DFT results

## TiZrW2Si2 (No. 107)
HSE06 results
remark: without LO-TO splitting
highest phonon wavenumber at q = 0 (without LO–TO splitting): 405 cm⁻¹

## Cd2HgSe3 (No. 9), +1.5% equibiaxial strain in (001)
MACE-MPA-0 (machine-learned potential) results
wavenumber of the lowest-lying optical phonon at the Brillouin zone centre (negative if imaginary): 26.31 cm⁻¹

## Sr2BiTaO6 (No. 225)
PBEsol+U results
hole effective mass (harmonic mean over directions): 0.344 m_e

## BaHfAs2O8 (No. 12)
HSE06 results
remark: doubtful
hole effective mass (harmonic mean over directions): 3.738 m_e

## PdAlF6 (C2/m)
vdW-DF-cx results
density of states N(E) averaged over approximately EF ± 0.2 eV: 0.715 states/eV per atom

## TiIrMgAl (No. 216)
rVV10 results
volume per atom: 15.4 Å³ per atom

## Cu2SiSe3 (No. 44)
HSE06 results
remark: doubtful
calculated Eg: 0.63 eV

## VPt2Al (No. 225)
LDA (VWN) results
net spin moment: 0.41 μB per atom

## ottemannite (Sn2S3) (Pnma)
HSE06 results
calculated smallest direct gap: 1.720 eV

## IrAsTe (No. 31)
SevenNet-0 (machine-learned potential) results
remark: without LO-TO splitting
highest phonon wavenumber at q = 0 (without LO–TO splitting): 210 cm⁻¹

## Sc2Ni2Ge (Immm), +3% biaxial strain in the (010) plane
r²SCAN results
wavenumber of the lowest-lying optical phonon at the Brillouin zone centre (negative if imaginary): 117.8 cm⁻¹

## HgSe (mercury selenide) (No. 62), -1.5% equibiaxial strain in (100)
HSE06+D3(BJ) results
calculated Eg: 0.77 eV
experiment: unstrained HgSe (F-43m): band gap = 0.0 eV (zero-gap material)

## SrAg2Se2 (No. 164), at the lattice parameters of SrAg2S2
PBEsol results
wavenumber of the lowest-lying optical phonon at the Brillouin zone centre (negative if imaginary): 67.35 cm⁻¹

## Mg6LaHf (No. 123)
PBEsol results
volume per atom: 23.5 Å³ per atom

## CdHg5Se2Te4 (No. 8), under 1 GPa
Stillinger-Weber (force field) results
remark: without LO-TO splitting
highest phonon wavenumber at q = 0 (without LO–TO splitting): 231 cm⁻¹

## InGaS2Te (No. 9)
PBEsol results
Voigt–Reuss–Hill shear modulus: 13.91 GPa
E_VRH: 34.27 GPa
max. Γ phonon freq. (computed cell): 361.1 cm⁻¹
E_mix (ref. Ga2S2Te and In2S2Te, both I41md): -0.900 meV per atom
ν_VRH: 0.232
polycrystalline longitudinal elastic wave velocity vl: 2.994 km s⁻¹

## Nb5MoCN5 (No. 156)
PET-OMat-S (machine-learned potential) results
remark: without LO-TO splitting
highest phonon wavenumber at q = 0 (without LO–TO splitting): 676 cm⁻¹

## YAuTe2 (No. 166)
PET-OMAD-S (machine-learned potential) results
E_form: -0.71 eV per atom

## Ni4NbV3 (No. 139)
optPBE-vdW results
E_form: -0.16 eV per atom

## RhPdZnAl (No. 99), under uniaxial strain of -1.5% in the [110] direction
HSE06 results
volume per atom: 13.6 Å³ per atom

## Rb3Ag3Sb2 (R-3m)
PET-OMat-S (machine-learned potential) results
c44: 7.95 GPa
ν_VRH: 0.313
polycrystalline longitudinal elastic wave velocity vl: 2.207 km s⁻¹
polycrystalline shear wave velocity: 1.151 km s⁻¹
Debye temperature ΘD from the average sound velocity: 116.7 K

## NbPtZn (No. 63)
PBEsol results
polycrystalline longitudinal elastic wave velocity vl: 4.573 km s⁻¹
polycrystalline shear wave velocity: 1.899 km s⁻¹
Debye temperature ΘD from the average sound velocity: 254.9 K

## BiTe (bismuth monotelluride) (No. 225)
LDA results
remark: without LO-TO splitting
highest phonon wavenumber at q = 0 (without LO–TO splitting): 105 cm⁻¹
experiment: BiTe (P-3m1): highest zone-centre phonon = 128 cm⁻¹ (film, Raman at room temperature)

## SrVAsO6 (No. 149)
PET-OMat-S (machine-learned potential) results
c44: 46.69 GPa
ν_VRH: 0.283
polycrystalline longitudinal elastic wave velocity vl: 6.411 km s⁻¹
polycrystalline shear wave velocity: 3.528 km s⁻¹
Debye temperature ΘD from the average sound velocity: 495.2 K